DFT results

crystal  symmetry  functional  shear modulus μ [GPa]  modulus of elasticity in tension [GPa]  Poisson coefficient  D_calc [g/cm3]  bulk modulus B [GPa]  universal elastic anisotropy (A_U)  experiment
SrBi2S4  Pnma  r²SCAN+rVV10  22.1  57.4  0.30  5.86  42.7  1.0  -
La2CuIn3  Pmm2  r²SCAN  34.9  87.6  0.25  7.09  56.0  0.70  -
NdNiC2  Amm2  r²SCAN  94.3  235  0.25  7.12  149  0.28  -
Mg3Zn8Ga  R3m  r²SCAN  21.7  59.3  0.36  5.74  72.6  1.2  -
ScMgPd2  Fm-3m  r²SCAN  34.0  92.7  0.36  6.95  112  0.76  -
Cr5GeB2  I4/mcm  r²SCAN  139  321  0.15  6.72  152  0.06  -
WFeIr6  P4/mmm  r²SCAN  209  521  0.25  20.4  342  0.48  -
HfVSi2O7  C2  r²SCAN+U  77.5  201  0.29  5.15  161  0.73  -
AgCuO2  P2_1/c  r²SCAN  32.4  87.9  0.35  7.30  97.2  2.8  AgCuO2 (C2/m): bulk modulus 118.2 GPa (high-pressure X-ray powder diffraction to 36 GPa)
Ta3Nb4Zn  P4/mmm  r²SCAN  45.6  126  0.38  11.6  181  0.26  -
Y3(BO3)S3  P-1  r²SCAN  50.3  130  0.29  4.27  101  0.17  -
C20H25NO5  P1  r²SCAN+rVV10  5.1  13.4  0.32  1.42  12.0  0.80  -
YMnCoP2  I-4m2  r²SCAN  113  272  0.20  6.32  143  0.59  -
LaIrCuGa5  Imm2  r²SCAN  42.8  112  0.31  8.60  97.3  0.23  -
Zr3SnCN  P-3m1  r²SCAN  105  261  0.24  7.28  168  0.02  -
Ta4AuC2As  P-6m2  r²SCAN  119  306  0.28  14.6  230  0.03  -
CrMnRh4Al2  P4/mmm  r²SCAN  101  260  0.29  8.77  202  0.39  -
RhCu5Zn6  Cmmm  r²SCAN  44.7  121  0.36  8.90  142  4.3  -
Ca2RuPt3Ge4  P-4m2  r²SCAN  45.1  121  0.34  9.54  128  0.12  -
Fr2NaTlF6  Fm-3m  r²SCAN  19.3  49.5  0.28  6.94  37.9  0.05  -
La2Pd3Ge5  Ibam  r²SCAN  47.9  125  0.30  8.15  106  0.13  -
Zn2GaAl  Pmma  r²SCAN  25.7  69.8  0.36  6.13  82.3  0.62  -
Y3Cu4Sn2Si2  Immm  r²SCAN  67.4  165  0.23  6.60  101  0.08  -
Sc2Zr2Ag  I4/mmm  r²SCAN  29.9  79.8  0.34  5.71  80.7  2.0  -
Mg2Cu3Si  R-3m  r²SCAN  73.4  181  0.23  5.30  111  0.15  -
NbPt9Ga2  P4/mmm  r²SCAN  84.4  227  0.34  18.1  243  0.20  -
lutetium calcium oxyborate (Ca4LuO(BO3)3)  Cm  r²SCAN  45.7  121  0.32  3.99  112  0.54  -
CaY5Mg6  Immm  r²SCAN  25.1  62.5  0.25  3.08  41.0  2.5  -
Y2Rh2Ir3B4  Fmmm  r²SCAN  109  282  0.29  11.1  220  0.24  -
Cs2B12I12  R-3  r²SCAN+rVV10  4.0  10.6  0.33  4.07  10.5  1.2  -
BaMg7Al5  Imm2  r²SCAN  32.7  80.2  0.22  2.59  48.6  0.08  -
TiSnBi  Fddd  r²SCAN  44.2  113  0.27  8.98  82.2  0.16  -